First-principles data

Q: What does LDA give for monoclinic FeRuP4 in P2/m, No. 10 (under biaxial strain of -1% in the (001) plane)?
A: The calculated min. direct gap is 0.533 eV.

Q: What does PET-MAD-S 1.6 (machine-learned potential) give for Bi2InS4I in C2/m (+3% biaxial strain in the (001) plane)?
A: The E_strain is 11.28 meV per atom and the mean in-plane stress σ_∥ (positive = tensile) is 2.145 GPa.

Task: estimate the r²SCAN+D3(BJ)-ATM result for triclinic C16H24Cl2N2O4 in P-1, No. 2 (under biaxial strain of +2% in the (001) plane).
Answer: V/N 9 A^3/atom
Experimentally, unstrained C16H24Cl2N2O4 (P-1) has a volume of 8.71 Å³/atom (100 K, diffraction).

Q: What does r2SCAN give for orthorhombic Al6TiNi3Pt2 in Amm2, No. 38 (uniaxial [100] strain of +0.75%)?
A: The largest Pt–ligand distance in the first coordination shell is 3.300 Å.